Calculated properties

formula  space group  system  observed  functional  volume [A^3/atom]
rock-salt TiN  Fm-3m, no. 225  -  volume = 9.51 Å³/atom (diffraction)  GGA-PBE  9.6
Ca2ZrTiO6  P4mm, no. 99  -  -  GGA-PBE  13.7
PbTi2ZrO6  P4/mmm, no. 123  -  -  GGA-PBEsol  11.4
NaCdFe2F9  C2/c  -  -  PBE+U  13.0
GeSi3  P3m1, no. 156  (10-10)-plane biaxial strain: +2%  -  GGA-PBEsol  21.7
YVO4  Cmmm, no. 65  under 7.5 GPa pressure  YVO4 (I41/amd) at ambient pressure: volume = 13.28 Å³/atom (diffraction)  DFT-LDA  11.3
ZrTiV4Si12  P2, no. 3  -  -  GGA-PBEsol  13.3
Zr2HfCN2  P3m1, no. 156  -  -  vdW-DF-cx  12.1
Hg3P2  Pn-3m, no. 224  -  -  PET-MAD-S 1.6 (machine-learned potential)  24.7
Ni2TaSi  P4mm, no. 99  -  -  PW91  12.9
MgZn4S4Se  R3m, no. 160  -  -  MACE-MPA-0 (machine-learned potential)  21.5
CoFeF5  P21/c, no. 14  -  -  PBE+U  13.7
Nb2Mo3Co3  Amm2, no. 38  -  -  GGA-PBE  14.5
Ni2Ge  P63/mmc, no. 194  -  -  r²SCAN  11.5
RuIrNi2Si8  P4/mmm, no. 123  -  -  PET-OMat-S (machine-learned potential)  14.4
IrCu2Al3  Fmm2, no. 42  under 6 GPa pressure  -  PET-MAD-S 1.6 (machine-learned potential)  13.2